Crystal & Space group & Case & Method & Remark & Result & expt. \\
\hline
La$_{3}$Mn$_{3}$Al$_{2}$C$_{2}$ & P-4m2 & - & DFT (LDA) & - & mean density of states in a window of roughly ±0.2 eV centred on E$_{F}$ 0.846 states/eV per atom; spin polarization near the Fermi level 10.73 %; highest spin moment of any atom 3.016 μ_B & - \\
PtSb & Fm-3m & - & DFT (r2SCAN) & - & V/N 20.8 Å3/atom & PtSb (P63/mmc): volume = 20.10 Å³/atom (diffraction) \\
Al$_{2}$CS & P3m1 & - & DFT (PBE) & - & a 3.459 Å; c 6.098 Å; mass density 2.576 g/cm^3; nearest-neighbor distance averaged over all atoms 2.048 Å & - \\
FeB & Pnma & -1% isotropic strain within the (010) plane & DFT (PBEsol) & - & mean density of states in a window of roughly ±0.2 eV centred on E$_{F}$ 0.806 states/eV per atom; spin polarization near the Fermi level -78.77 %; highest spin moment of any atom 1.138 μ_B; strain-induced change in total energy 1.732 meV atom⁻¹; mean in-plane normal stress in the tension-positive convention -3.474 GPa & unstrained FeB (Pnma): ordered moment = 1.1 μB (for Fe, 4 K, magnetisation) \\
L10 CuNi & P4/mmm & - & DFT (PBEsol) & without LO-TO splitting & ω$_{max}$(Γ) 289 cm-1 & - \\
Ba2ZnWO6 & Fm-3m & +2.4% uniaxial strain along [110], other dimensions held & PET-MAD-S 1.6+D3(BJ) (machine-learned potential) & - & strain-induced change in total energy 5.361 meV atom⁻¹; σ (uniaxial, tension positive) 5.242 GPa & - \\
SnSi$_{3}$O$_{8}$ & C2 & pressurized to 5 GPa & DFT (PBE) & - & electron band mass 0.62 m0 & - \\
NaLiSe & F-43m & -0.75% isotropic strain within the (001) plane & GW (G₀W₀@PBE) & - & calculated bandgap energy 4.11 eV & - \\